Simulation summary

[AM05] fcc calcium metal in No. 225: density of states within about 0.2 eV of the Fermi level = 1.291 states/eV per atom, mean Fermi velocity = 3.688 10⁵ m/s, Drude plasma energy (mean over directions) = 4.116 eV, resistivity times mean free path, ρλ (mean over directions) = 11.93 10⁻¹⁶ Ω m²
[DFT (LDA)] AuCu3-type In₃Y in No. 221: density of states within about 0.2 eV of the Fermi level = 0.465 states/eV per atom
[DFT (PBEsol)] NiAs-type CuSn, pressure: 6 GPa: density of states within about 0.2 eV of the Fermi level = 0.289 states/eV per atom, mean Fermi velocity = 11.58 10⁵ m/s, Drude plasma energy (mean over directions) = 8.364 eV, Drude plasma energy (in the basal plane) = 8.705 eV, Drude plasma energy (along c) = 7.637 eV, resistivity times mean free path, ρλ (mean over directions) = 8.847 10⁻¹⁶ Ω m²
[WC] hexagonal close-packed elemental lithium: density of states within about 0.2 eV of the Fermi level = 0.490 states/eV per atom, mean Fermi velocity = 7.698 10⁵ m/s, Drude plasma energy (mean over directions) = 6.548 eV, Drude plasma energy (in the basal plane) = 6.551 eV, Drude plasma energy (along c) = 6.543 eV, resistivity times mean free path, ρλ (mean over directions) = 9.546 10⁻¹⁶ Ω m² [expt.: Li (Im-3m): plasma energy 6.4 eV (by fitting optical data), plasma energy 6.4 eV (Drude fit to optical data)]